LDA+U gives FeSiO3 (C2/c) (spins alternating (001) planes) a net spin moment of 0.00 μ_B/atom.
PBE+D3(BJ) predicts that ordered Zn0.5Cd0.5SnO3 (R3) (remark: doubtful: it includes the strain energy of another functional's geometry) has a formation energy per atom of -1.48 eV per atom.
GW (G0W0@LDA) gives cubic CaTiO3 (Pm-3m) a calculated direct band gap of 3.957 eV. In the lab, CaTiO3 (orthorhombic perovskite, Pnma) shows a smallest direct gap of 3.5 eV (Gamma-Gamma, approximate).
HSE06@PBE gives Zn3Be3S4Se2 (Cm) (-0.5% uniaxial strain along [001]) a calculated direct band gap of 3.975 eV.
MACE-MPA-0 (machine-learned potential) gives NbTaO5 (Pm) (+2% uniaxial strain along [001]) (remark: doubtful) an E_strain of 1.926 meV per atom and an applied uniaxial stress (σ > 0 for tension) of 2.108 GPa.
DFT (r2SCAN) predicts that ordered In0.75Al0.125Ga0.125S (Amm2) (-2.4% biaxial strain in the (010) plane) has an a of 10.96 Å, a unit-cell parameter b of 12.06 Å, a c lattice constant of 6.138 Å, a density of 4.267 g/cc, a mean nearest-neighbour distance of 2.474 Å and a distance from gallium to the closest atom in its first coordination shell of 2.285 Å.
DFT-LDA predicts that Ga3AlP4 (P3m1) has a calculated direct band gap of 1.341 eV.
DFT-LDA predicts that bcc Fe has a volume of 10.6 Å3/atom. Experiment gives it a volume of 11.73 Å³/atom (diffraction).
PBE+D3(BJ) predicts that ordered In0.125Ga0.625Al0.25Se (P3m1) (-1.5% biaxial strain in the (0001) plane) has an electron effective mass of 0.46 m_0.
DFT (r2SCAN) predicts that Sn3HfO8 (I-42m) (at 5 GPa) has an a of 5.011 Å, a c lattice constant of 10.56 Å, a density of 8.297 g/cc, a mean nearest-neighbour distance of 2.009 Å, a distance from tin to the closest atom in its first coordination shell of 1.971 Å and a d_max from Sn to its first coordination shell of 2.030 Å.
DFT-LDA gives Hf4CN (P2/c) a formation energy per atom of -1.18 eV per atom.
TPSS gives Ti2MoWSi8 (C222) a density of states within about 0.4 eV of the Fermi energy of 0.354 states/eV per atom.
PBE0@PBE predicts that WSnO5 (Pm) (+1% biaxial strain in the (001) plane, other dimensions held) has a calculated bandgap of 2.81 eV.
PET-OMat-S (machine-learned potential) predicts that PbBeS2 (P4/mmm) has a bulk modulus B of 62 GPa.
PET-OMat-S (machine-learned potential) predicts that GaAu3Ag3Sb (R3m) (remark: without LO-TO splitting) has a top zone-centre optical mode of 134 cm-1.
DFT (PBEsol) gives zinc-blende GeC (F-43m) (+2% biaxial strain in the (001) plane, other dimensions held) a mean nearest-neighbour distance of 2.003 Å, a distance from germanium to the closest atom in its first coordination shell of 2.003 Å and a d_max from Ge to its first coordination shell of 2.003 Å.
LAK predicts that Na3PS2Se2 (Cc) (P1 order) (remark: doubtful: it includes the strain energy of another functional's geometry) has a formation energy per atom of -1.00 eV per atom.
revPBE gives ordered Al0.2Sc0.4In0.4N (R3m) a m_h* (harmonic average over directions) of 0.688 m_0.
DFT (PBE) gives PbGe5 (P3m1) a formation energy per atom of 0.14 eV per atom.
DFT (PBEsol) gives ordered CdS0.25Se0.75 (Pm) a density of 5.454 g/cc, a mean nearest-neighbour distance of 2.582 Å, an a of 6.955 Å, a unit-cell parameter b of 4.261 Å, a c lattice constant of 7.385 Å and a ∠(a, c) of the conventional cell of 90.03 deg.
DFT (r2SCAN) gives NbSSe (P-6m2) (+1.5% uniaxial strain along [1-100]) a calculated bandgap of 0.00 eV.
DFT (PBEsol) predicts that NiPdPt2Si4 (Pm) has a distance from silicon to the closest atom in its first coordination shell of 2.343 Å and a d_max from Si to its first coordination shell of 2.705 Å.
SevenNet-l3i5 (machine-learned potential) gives MoTa (Cmmm) a volume of 17.0 Å3/atom.
DFT (PBEsol) gives ordered Mg0.75Zn0.25O (P4/mmm) (at 20 GPa) a calculated bandgap of 3.10 eV.
PET-OMAD-S (machine-learned potential) gives ordered AlP0.5As0.25Sb0.25 (Cm) a formation energy per atom of -0.39 eV per atom.
DFT (PBE) predicts that Ta2O5 (Cmmm) (-1% uniaxial strain along [010]) has a volume of 14.1 Å3/atom. As measured, unstrained Ta2O5 (Pmmm) has a volume of 12.73 Å³/atom (diffraction).
DFT (r2SCAN) gives Ge3C2S2 (P3) (+1% biaxial strain in the (0001) plane) an E_strain of 0.359 meV per atom and a direction-averaged in-plane stress σ_ip (positive for tension) of 0.428 GPa.
DFT-LDA gives MnBaSb2 (I4/mmm) a largest atomic spin magnetic moment of 3.709 μ_B. Measurements on it find an ordered moment of 3.95 μB (for Mn, at 4 K, by neutron diffraction, on a single crystal).
PET-OMAD-S (machine-learned potential) predicts that Sr2HgH6 (I4/mmm) has a formation energy per atom of -0.31 eV per atom.
LAK gives ordered W2Si0.5Ge2.5 (Imm2) a calculated bandgap of 0.00 eV.
RPBE predicts that lonsdaleite (C) (P63/mmc) (-1.5% biaxial strain in the (10-10) plane) has a volume of 5.6 Å3/atom. When unstrained C (P63/mmc) is measured, the volume is 5.56 Å³/atom (diffraction).
DFT (PBE) gives PbTaO3 (Pm-3m) (at 20 GPa) (remark: without LO-TO splitting) a top zone-centre optical mode of 660 cm-1.